Cd6Se5Te (space group Cm), under biaxial strain of +1.5% in the (010) plane by PBE0@PBE -> calculated Eg 1.62 eV
zinc-blende AlP (space group F-43m) by RPBE+D4 -> mean high-frequency relative permittivity 7.926, orientationally averaged refractive index in the long-wavelength limit 2.815, extraordinary minus ordinary refractive index 0.000 [experiment: electronic permittivity 7.6 (cubic), refractive index 3 (zincblende, 300 K)]
Mn3NiCu2Al6 (space group P2/m), at 4.5 GPa by LAK (remark: doubtful) -> volume 13.2 Å³/atom
Ca2TiSnO6 (space group Amm2) by LAK (remark: doubtful: it includes the strain energy of another functional's geometry) -> formation enthalpy -2.92 eV per atom
K2AuFeH6 (space group P4/mmm) by PET-OMat-S (machine-learned potential) -> volume 12.4 Å³/atom
Ge5Sn3 (space group P3m1) by GFN1-xTB (tight binding) -> volume 27.3 Å³/atom
AuAlSe2, nanosheet by GGA-PBE -> minimum optical phonon frequency ω_min at the Γ point (imaginary modes negative) -52.76 cm⁻¹
Cs2NiF6 (space group Fm-3m) by HSE06 hybrid DFT -> calculated Eg^dir 4.316 eV
Co2Pt2PbGe (space group P-6m2) by GGA-PBEsol -> DOS within ~0.2 eV of EF 0.914 states/eV per atom, degree of spin polarisation around EF -52.21 %, maximum atom-resolved spin moment 1.441 μ_B
Pb3Si5 (space group Pmm2), under biaxial strain of +2% in the (001) plane by r²SCAN+rVV10 -> calculated Eg 0.00 eV
rock-salt PbTe by RPBE -> volume 36.7 Å³/atom [experiment: volume 33.60 Å³/atom (diffraction)]
hcp Ni, under biaxial strain of -2.4% in the (11-20) plane by ADP (force field) -> E_strain 10.30 meV/atom, average of the two in-plane principal stresses (tension taken as positive) -6.042 GPa
MoSeTe (space group P-3m1) by r2SCAN meta-GGA (remark: doubtful: it includes the strain energy of another functional's geometry) -> formation enthalpy -0.49 eV per atom
InGa3N4 (space group Pm), +2% uniaxial strain along [010] by GW (G0W0@PBE) -> calculated Eg 1.49 eV [experiment: In0.25Ga0.75N (alloy, wurtzite, P63mc): band gap 2.71 eV (film, spectroscopic ellipsometry)]
Zr2AlN MAX phase by GGA-PBEsol -> electronic density of states at the Fermi level N(EF) 0.384 states/eV per atom, Voigt–Reuss–Hill shear modulus 100.8 GPa, VRH Young's modulus 247.7 GPa, C11 281.1 GPa, C12 83.17 GPa, C13 95.89 GPa
Ag2PbO2 (space group C2/c), under biaxial strain of -4.5% in the (001) plane by GGA-PBEsol -> calculated Eg 1.02 eV
YGa2AlN4 (space group P2/m), keeping the YSc2AlN4 lattice by DFT-LDA -> bulk modulus B 133 GPa
PbBi2Se4, nanosheet, uniaxially strained in-plane by +2%, normal to a shortest lattice vector by PW91 -> mh* (harmonic average over directions) 0.758 mₑ
2H-GaP, under biaxial strain of +2% in the (0001) plane by GGA-PBE (remark: without LO-TO splitting) -> maximum zone-center phonon frequency (no LO-TO splitting) 348 cm⁻¹ [experiment: unstrained GaP (F-43m): highest zone-centre phonon 364.8 cm⁻¹ (far-infrared ellipsometry)]
GaAlP2 (space group P3m1), at 2 GPa by GFN1-xTB (tight binding) (remark: without LO-TO splitting) -> maximum zone-center phonon frequency (no LO-TO splitting) 391 cm⁻¹
BeCdNF (space group P3m1), under 5 GPa by GGA-PBEsol -> c-axis length 5.326 Å, crystallographic density Dx 4.886 g/cm3, average nearest-neighbor distance 1.788 Å
CoAl3 (space group P4/mmm), under biaxial strain of +2.4% in the (001) plane by r2SCAN meta-GGA -> minimum optical phonon frequency ω_min at the Γ point (imaginary modes negative) 128.3 cm⁻¹
TiTaNbIr9 (space group P4mm) by MACE-MPA-0 (machine-learned potential) -> C44 222.5 GPa, isotropic Poisson ratio (VRH) 0.264, polycrystalline longitudinal sound velocity 5.724 km/s, polycrystalline shear wave velocity 3.239 km/s, elastic Debye temperature θD 435.0 K
V3As2O8 (space group P-1) by PBE+U -> calculated band gap on the k-point mesh, which may exceed the true gap (0 if below 0.1 eV) 0.73 eV